tetragonal Ba2 O6 Ti1 Zr1 (P4/mmm, #123)
functional: rigid-ion Morse (force field)
atomic volume: 14 Å3/atom

Pd6Si2Ge (P-6)
functional: PET-OMat-S (machine-learned potential)
atomic volume: 15 Å3/atom

spinel MnRh2O4, under biaxial strain of -1.2% in the (001) plane
functional: PBEsol
atomic volume: 11 Å3/atom

trigonal Sn2 Te3 Zn1 (P-3m1, #164)
functional: PBE
atomic volume: 30 Å3/atom

cubic Al1 W3 (Pm-3n, #223)
functional: PBEsol
atomic volume: 15 Å3/atom

trigonal C1 Hf1 Mo1 N1 (P3m1, #156), under biaxial strain of -2.4% in the (0001) plane
functional: PBEsol
atomic volume: 11 Å3/atom

PdAl2 (Fm-3m)
functional: PBE
atomic volume: 18 Å3/atom

rhombohedral Hg2 Se1 Te1 (R-3m, #166)
functional: PBE
atomic volume: 26 Å3/atom

matlockite (PbFCl) (P4/nmm), at 2 GPa
functional: PBEsol
atomic volume: 20 Å3/atom
lab value: PbFCl (P4/nmm) at ambient pressure: volume 20.32 Å³/atom (diffraction)

rhombohedral Cu1 F4 Sb1 (R-3m, #166)
functional: LDA
atomic volume: 13 Å3/atom

tetragonal Pb2 Pd1 (I4/mcm, #140), under biaxial strain of +0.5% in the (001) plane
functional: PET-OMat-S (machine-learned potential)
atomic volume: 25 Å3/atom
lab value: unstrained Pb2 Pd1 (I4/mcm): volume 22.95 Å³/atom (diffraction)

trigonal C6 Si5 Sn1 (P3m1, #156)
functional: PBE
atomic volume: 11 Å3/atom